First-principles data

- W3Zn [Pm-3n]: WC E_f 0.18 eV atom⁻¹
- Ag2BaS2 [No. 164]: HSE06 calculated band-gap energy 1.99 eV
- CsH2NaPd [No. 160]: HSE06 calculated band-gap energy 2.36 eV
- Ag2AuTi [No. 139]: PBEsol compression modulus 144 GPa
- CrAgSe4 [P2/m]: HSE06 maximum spin magnetic moment on a single atom 3.102 μB
- Li2BaGeSe2S2 [Fmm2], on the lattice of Li2PbGeSe2S2: HSE06 calculated band-gap energy 2.68 eV
- F6NO2Pt [No. 65], under an applied pressure of 4.5 GPa: optPBE-vdW N(E) within ~0.2 eV of EF 0.663 states/eV per atom, spin polarization near the Fermi level -66.81 %, maximum spin magnetic moment on a single atom 0.440 μB
- TaRhNi2 [P4/mmm]: PBEsol+DMFT largest long-lived d-shell local moment in the paramagnetic state 0.037 μB, maximum equal-time d-shell moment 1.212 μB, m*/m_band 1.117
- LuSc2S4 [C2/m]: vdW-DF2 calculated band-gap energy 0.00 eV
- Mg2Pd2Al [Immm], +1.5% uniaxial strain along [001]: HSEsol calculated band-gap energy 0.00 eV
- SnTe [No. 166], constrained to the PtTe lattice: r²SCAN+rVV10 frequency of the lowest Γ-point optical mode (negative values denote imaginary frequencies) 128.7 cm⁻¹
- ordered Mg0.75Zn0.25O [No. 123]: PBEsol E_f -2.47 eV atom⁻¹
- CuIrLaZn [No. 160]: PBEsol (remark: without LO-TO splitting) top zone-centre optical mode 235 cm⁻¹
- InMgZr2 [No. 65]: HISS N(E) within ~0.4 eV of EF 0.640 states/eV per atom
- SnS [Cmc21]: r²SCAN+rVV10 calculated direct gap Eg,dir 1.079 eV [observed: SnS (orthorhombic puckered-layer (Pmcn), Pnma): smallest direct gap 1.28 eV (300 K, polarized reflection/transmission)]
- ordered Pb2CdSe1.5S1.5 [No. 5]: PBEsol (remark: doubtful: it relaxed to a cell whose proportions differ from the given one's by over 8%) CBM effective mass 0.18 m_e